Computed values

| compound | space group | measured | method | formation energy [eV per atom] |
|---|---|---|---|---|
| O₄RaU | Pbcm | - | r²SCAN+U | -3.4 |
| Ge₄MoN₁₄Th₄Ti | Cm | - | HSE06 | -1.0 |
| β-N₄Si₃ | - | formation enthalpy = -828 kJ/mol (powder, 298.15 K, fluorine combustion calorimetry) | r2SCAN | -1.3 |
| KAg3Au2 | P6/mmm | - | r2SCAN | -0.1 |
| Cs4Sc2S5 | P-1 | - | r2SCAN | -1.8 |
| PbSi2Se2 | P-3m1 | - | r²SCAN+rVV10 | -0.3 |
| CuInS₂ | P3m1 | CuInS2 (I-42d): formation enthalpy = -222 kJ/mol (give or take 0.034, from 902 to 1,110 K, by Knudsen-cell mass spectrometry) | r2SCAN | -0.6 |
| CsFHfO₂ | P4/mmm | - | r²SCAN+rVV10 | -3.3 |
| B₆Os₂Ru | Pmmn | - | r2SCAN | -0.3 |
| PbAs | P63/mmc | - | LDA | 0.1 |
| Li₂MgNb₄O₈ | R3̄m | - | r2SCAN | -2.6 |
| A15 Mo | - | - | r2SCAN | 0.1 |
| Mg3Al2Si6O18 | Cccm | - | r2SCAN | -3.1 |
| K₈Sb₄Sn | Fd3̄m | - | r2SCAN | -0.6 |
| Ti₂Zr | C2/m | - | r2SCAN | 0.1 |
| Li7V2O6F3 | C2/m | - | r²SCAN+U | -2.7 |
| S₃Ta | P2₁/m | - | r²SCAN+rVV10 | -0.9 |
| PbBi3 | C2/m | - | r²SCAN+rVV10 | 0.0 |
| AlHf₆N₄ | P6₃/mmc | - | r2SCAN | -1.5 |
| FeMoO₃ | R3c | - | r²SCAN+U | -1.8 |
| B₄Mo₂PSc | P6̄m2 | - | r2SCAN | -0.7 |
| C₄Lu₂ScTc | Immm | - | r2SCAN | -0.5 |
| InS₃Zr | P3̄m1 | - | rev-vdW-DF2 | -1.2 |
| Sr2LaAlGe2O9 | C2/c | - | r2SCAN | -2.9 |